PET-OMat-S (machine-learned potential) predicts that SnGeN2 (space group R3m) has a min. optical phonon freq. at Γ (imag. as negative) of 87.09 cm-1.

PBEsol+D3(BJ) predicts that cristobalite-type boron phosphate (+1.6% biaxial strain parallel to (001)) (remark: doubtful) has a directionally averaged hole effective mass (harmonic mean) of 2.414 m_e.

SCAN predicts that AuTe2I (space group Pmma, #51) (-3% biaxial strain parallel to (010)) has a calculated energy band gap of 0.00 eV.

SevenNet-0 (machine-learned potential) gives titanium orthosilicate (space group R3m, #160) a max. Γ phonon freq. (computed cell) of 1156 cm-1 and a ΔE vs. F-43m order of 17.18 meV/atom.

SevenNet-l3i5 (machine-learned potential) predicts that the palladium nickel silicide PdNi3Si4 (space group Pm, #6) has a formation energy of -0.51 eV/atom.

PBE+D3(BJ) gives FeTaP2I2 (space group P-6m2, #187) (ε_biax = +1.6% in the (0001) plane, all other strains zero) (remark: doubtful) a ΔE vs. the undeformed cell of 5.098 meV/atom.

PET-OMat-S (machine-learned potential) predicts that CaMoS2Cl (space group I-4m2) has a V/N of 24.6 Å³ per atom.

PET-OMAD-S (machine-learned potential) gives the scandium gallium nitride ScGaN2 (space group P-3m1, #164) a V/N of 10.3 Å³ per atom.

PBE predicts that BST50 (space group Cm, #8) (remark: doubtful) has a directionally averaged hole effective mass (harmonic mean) of 1.481 m_e.

PBEsol predicts that the indium aluminum oxide InAl3O6 (space group R32, #155) (-2% biaxial strain parallel to (0001)) has a lattice parameter a of 4.860 Å, a unit-cell parameter c of 27.13 Å, a crystal density of 5.237 g/cm3, an average nearest-neighbor distance of 1.873 Å, a shortest In–X distance (X in the first shell) of 2.060 Å and a d_max from In to its first coordination shell of 2.218 Å.

GW (G0W0 from PBE) gives MgZnAsI (space group P3m1, #156) a calculated energy band gap of 1.42 eV.

PBE predicts that the calcium lanthanum tantalum oxide CaLaTa2O6 (space group Fm-3m, #225) has a bulk modulus of 190 GPa.

PBE predicts that intermetallic Au6InSn (space group P4/mmm, #123) has a crystal density of 15.24 g/cm3, an average nearest-neighbor distance of 2.993 Å, a lattice parameter a of 4.253 Å and an average Au-site bond length (12 nearest neighbors) of 3.010 Å.

LDA predicts that bismuth tungstate (space group Aea2, #41) has a crystal density of 9.713 g/cm3, an average nearest-neighbor distance of 1.987 Å, a lattice parameter a of 5.418 Å, a unit-cell edge length b of 16.29 Å, a unit-cell parameter c of 5.407 Å and an average Bi-site bond length (5 nearest neighbors) of 2.327 Å. Experimentally, Bi2WO6 (Aea2) has a = 5.461 Å (nanostructure, powder XRD, on the paper's own axes). Experimentally, Bi2WO6 (Pca21) has a density of 9.5 g/cm³.

PET-OMat-S (machine-learned potential) predicts that the palladium copper phosphide PdCuP (space group P-62m, #189) has a bulk modulus of 143 GPa.

HSE06 gives CuAu-I ordered InGaAs2 (space group P-4m2) (+0.8% biaxial strain in the (001) plane) a calculated minimum direct band gap of 0.638 eV. Experimentally, Ga0.5In0.5As (alloy, F-43m) has a band gap of 0.72 eV (polycrystal, 300 K, direct, n = 5e16 to 2.5e18 cm-3, photoconductivity).

PBE predicts that intermetallic AlNi (space group C2/m, #12) has a crystal density of 5.760 g/cm3, an average nearest-neighbor distance of 2.468 Å, a lattice parameter a of 8.794 Å, a unit-cell edge length b of 2.869 Å, a unit-cell parameter c of 4.098 Å and a conventional unit-cell parameter β of 107.1 degrees. Measurements on AlNi (Pm-3m) find a density of 5.9 g/cm³ (298 K).

PBE+SOC predicts that Sn3PbSe2Te2 (space group I4/mmm) (+3% biaxial strain in the (001) plane, other dimensions held) has a ΔE vs. the undeformed cell of 18.89 meV/atom and an avg. in-plane stress (+ = tension) of 3.000 GPa.

PW91 gives tantalum (space group Im-3m, #229) a D(E) averaged from about 0.2 eV below to about 0.2 eV above EF of 1.363 states/eV per atom and an avg. Fermi velocity vF of 5.889 10⁵ m/s.

SevenNet-0 (machine-learned potential) gives In2PAs (space group P-4m2, #115) a V/N of 27.7 Å³ per atom.

PBEsol predicts that the ruthenium nickel silicide RuNiSi2 (space group P21, #4) (under uniaxial strain of -1% in the [010] direction) has a calculated energy band gap of 0.00 eV.

PBE predicts that the barium copper iron phosphide Ba2CuFe2P4 (space group Ibam, #72) has a largest local spin magnetic moment μ_spin of 1.460 μ_B.

GFN1-xTB (tight binding) gives tungsten triselenide (space group P4/mbm, #127) (remark: doubtful: it relaxed to a cell whose proportions differ from the given one's by over 8%) a calculated energy band gap of 0.52 eV.

PBEsol gives Ba2ScNbO6 (space group P4/mmm) a formation energy of -3.16 eV/atom.

WC predicts that the hafnium niobium oxide HfNbO4 (space group P-4m2, #115) has a D(E) averaged from about 0.2 eV below to about 0.2 eV above EF of 0.654 states/eV per atom.

B3PW91 gives InAl2P3 (space group P3m1) a calculated energy band gap of 2.44 eV.

MACE-MPA-0 (machine-learned potential) predicts that Sc2CO (space group R-3m) has a formation energy of -1.99 eV/atom.

PET-OMat-S (machine-learned potential) gives intermetallic PdCo2Ni (space group P21/m, #11) (+1% biaxial strain parallel to (100)) a ΔE vs. the undeformed cell of 2.495 meV/atom and an avg. in-plane stress (+ = tension) of 3.283 GPa.

SevenNet-l3i5 (machine-learned potential) gives intermetallic InAl5 (space group C2/m, #12) (under uniaxial strain of +3% in the [001] direction) a ΔE vs. the undeformed cell of 1.553 meV/atom and a uniaxial stress (+ tensile, − compressive) of 0.736 GPa.

r²SCAN+rVV10 predicts that NiPSe3 (space group R3) (+1.5% biaxial strain in the (0001) plane, other dimensions held) has a calculated minimum direct band gap of 1.287 eV. In the lab, unstrained NiPSe3 (C2/m) shows an optical gap of 1.2 eV.

PBEsol predicts that diplatinum silicide (space group P-62m, #189) (-4.5% biaxial strain parallel to (0001)) has a D(E) averaged from about 0.2 eV below to about 0.2 eV above EF of 0.217 states/eV per atom, a ΔE vs. the undeformed cell of 43.50 meV/atom and an avg. in-plane stress (+ = tension) of -11.22 GPa.

LDA predicts that TaMoS3Se (space group P3m1, #156) has a D(E) averaged from about 0.2 eV below to about 0.2 eV above EF of 0.434 states/eV per atom.